Simulation summary

Crystal	Symmetry	System	experiment	Theory	Atomic volume [Å3/atom]
Ca8CuNi3	#6	-	-	PET-OMat-S (machine-learned potential)	29
C16H14IN3O2	#1	-	volume = 10.90 Å³/atom (293 K, diffraction)	r2SCAN+D3(BJ)	10
EuCa6	#148	+1.2% (0001) biaxial strain	-	PBEsol	41
ReMo3O12	Im-3m	-	-	PBEsol	14
NaCl-type indium monotelluride	-	-	volume = 29.22 Å³/atom (diffraction)	r²SCAN	30
TlSbSe	#8	-	-	rev-vdW-DF2	32
SrScAgTe3	#63	-	-	PET-OMAD-S (machine-learned potential)	28
Sc2TiN3	#65	-	-	r²SCAN	11
Hg5ZnSTe5	#156	-	-	HSE06	33
Ag2VPO6	#12	-	volume = 12.33 Å³/atom (diffraction)	PET-MAD-S 1.6 (machine-learned potential)	12
IrRu7	#225	-	-	SevenNet-0 (machine-learned potential)	14
PtSSe	#166	R-3m ordering, 38% unlike pairs	-	rev-vdW-DF2	20
silicon dioxide	#40	-	SiO2 (P3221): volume = 12.55 Å³/atom (diffraction)	MACE-MPA-0 (machine-learned potential)	16
WMo4	C2/m	-	-	r²SCAN	16
HgInGa4Se8	#111	-	-	PBEsol	26
W2MoS4Te2	#8	uniaxial strain ∥ [010]: -2%	-	PET-MAD-S 1.6+D3(BJ) (machine-learned potential)	20
TiWPt2Si4	#10	-	-	PET-OMat-S (machine-learned potential)	15
ScNi2Pt2Au	#44	+2.4% (001) biaxial strain	-	PBEsol	15
Co3RuAg6Cu6	#6	uniaxial strain ∥ [100]: +1%	-	PET-OMat-S (machine-learned potential)	14
YRu2BP	Cmcm	-	-	SCAN+rVV10	15
SrCu2GeS4	#154	-	SrCu2GeS4 (P32): volume = 20.81 Å³/atom (diffraction)	MACE-MPA-0+D3(BJ) (machine-learned potential)	20
MnIn12	#204	P = 1 GPa	-	PBEsol	24
CoPtCu6	P-6m2	-	-	r²SCAN	12
Zr6MoWN12	#8	uniaxial strain ∥ [010]: +1.5%	-	PET-MAD-S 1.6 (machine-learned potential)	12
Cd3Be2Se4Te	#160	-	-	HSE06	25
SrPd2Si2	#129	-	-	HSE06	18
Cu2HgGeS4	#42	-	Cu2HgGeS4 (I-42m): volume = 19.84 Å³/atom (diffraction)	MACE-MPA-0 (machine-learned potential)	21
InB2As3	P63mc	-	-	PET-OMat-S (machine-learned potential)	19
Ga2Si2O7	C2/m	-	-	TPSS	11
Y3ScPt4Ag4	#8	uniaxial strain ∥ [100]: +3.6%	-	HSE06	20
BiAsS3	R3m	-	-	rVV10	24
carbon disulphide	#60	P = 1.5 GPa	-	HSE06+D3	24